Computed values

We ran MS-PBEl on a Ge substitutional on Ga (Ge_Ga) (next to 1 Ga and 3 Se) in ordered In0.25Ga0.75Se0.5S0.5 (No. 164) (1 in 18) (remark: doubtful) and found that its total magnetization of the cell is 0.250 Bohr magnetons and its max. atomic spin moment m_s is 0.044 Bohr magnetons.

When the neutral Zn vacancy (V_Zn) (site 3 of 3) in Ag2 Ca1 Zn9 (No. 12) (36-atom cell) is calculated with DFT (PBEsol) (remark: doubtful: a label or description may not fit the structure that was computed), the N(E) within ~0.4 eV of E_F is 0.265 states/eV per atom.

We ran r2SCAN meta-GGA on a Cu substitutional on Pd (Cu_Pd) in Al6 Ca1 Pd1 (No. 123) (1 in 4) and found that its a is 4.209 Å, its cell length c is 8.643 Å, its mean dopant–neighbour distance over the 8 closest atoms is 2.516 Å and its change in average atomic volume is -0.801 %.

We ran DFT (PBEsol) on the (010) facet of Bi1 Ga1 In2 S6 (No. 11) (3.8 Å film) and found that its theoretical E_g^dir is 2.454 eV.

When the (001) facet of Br3 Rb2 Tl1 (No. 71) (21.5 Å film) is calculated with r2SCAN meta-GGA, the theoretical E_g^dir is 4.110 eV.

When Ti3Co5B2 (P4/mbm) is calculated with r2SCAN meta-GGA, the a is 8.354 Å and the cell length c is 3.046 Å. Experiment gives it a = 8.489, c = 3.038 Å (diffraction).

When a slab model of the (110) surface of Mo1 Pd1 V2 (about 11 Å thick) is calculated with HSE06 hybrid DFT, the theoretical bandgap is 0.00 eV.

When O substituting for N in LaPdGeN (P4/nmm) (1 in 8) is calculated with r2SCAN meta-GGA, the substitution energy E_sub is -2.38 eV.

When the neutral O vacancy (V_O) (site 2 of 4) in tavorite LiNiSO4F (32-atom cell) is calculated with r²SCAN+rVV10, the total magnetization of the cell is 0.000 Bohr magnetons and the max. atomic spin moment m_s is 1.727 Bohr magnetons.

We ran DFT (PBEsol) on Ba3Ca3Mg2 (C2/m) and found that its mean atomic volume is 42.0 Å^3/atom.

When Au1 Pd8 Zn2 (No. 12) is calculated with r²SCAN+SOC, the N(E) within ~0.4 eV of E_F is 0.774 states/eV per atom.

We ran DFT-LDA on a Si substitutional on Ge (Si_Ge) in a sheet of Ge1 Ta1 Te4 (1 in 6) (remark: doubtful: the cells may differ in a second way, such as a distortion that only some of them made, so their differences needn't come from the stated change) and found that its WF is 4.68 eV.

When a slab model of the (10-10) surface of Pt2 Sc3 (about 12 Å thick, with Pd for the outermost Pt) is calculated with HSE06 hybrid DFT, the theoretical bandgap is 0.00 eV.

We ran DFT (PBEsol) on rubidium calcium hydride (No. 221) and found that its K_0 is 26 GPa.

We ran r²SCAN+rVV10+SOC on Cu1 Sc4 Zr1 (No. 123) and found that its N(E) within ~0.4 eV of E_F is 1.218 states/eV per atom.

We ran r2SCAN meta-GGA on Ag4 Cu1 In1 (No. 8) and found that its N(E) within ~0.4 eV of E_F is 0.270 states/eV per atom.

When the (010) facet of Ge2 Pd1 Pt5 Si1 (No. 38) (17.1 Å film) is calculated with DFT (PBEsol), the N(E) within ~0.2 eV of E_F is 0.279 states/eV per atom.

When ordered Mg4Ag3Al0.5Ga0.5 (No. 139) is calculated with SevenNet-l3i5 (machine-learned potential) (remark: doubtful: the cell and its end members may not have kept one structure), the mixing energy relative to Mg4Ag3Ga and Mg4Ag3Al in the P4/mmm structure is 0.976 meV atom⁻¹.

We ran r2SCAN meta-GGA on the neutral O vacancy (Vac_O) (1-fold site) in Ge1 O8 Sr1 V2 (No. 147) (36-atom cell, from the pure elements) and found that its E_form is 4.32 eV.

We ran HSE06 hybrid DFT on the (100) facet of strontium trisulfide (No. 113) (10.0 Å film) and found that its mean distance to the closest neighbouring atom is 2.298 Å, its vertical distance between the film's topmost and bottommost nuclei is 9.279 Å and its shortest nearest-neighbor distance is 2.048 Å.

We ran HSEsol on the (100) facet of Ag3 Ga1 Pd4 (No. 139) (8.3 Å film) (remark: doubtful: it includes the strain energy of another functional's geometry) and found that its E_surf is 1.30 J/m^2.

When the (11-20) surface of Sr2Ni3 (P-3m1) (8.1 Å film) is calculated with DFT (PBEsol), the N(E) within ~0.2 eV of E_F is 1.203 states/eV per atom.

We ran r2SCAN meta-GGA on the (100) facet of Al2 Hf1 Ta2 (No. 127) (10.7 Å film) and found that its N(E) within ~0.2 eV of E_F is 0.837 states/eV per atom.

When the (010) facet of cadmium stannate (No. 12) (8.2 Å film) is calculated with DFT (PBEsol), the theoretical bandgap is 0.81 eV.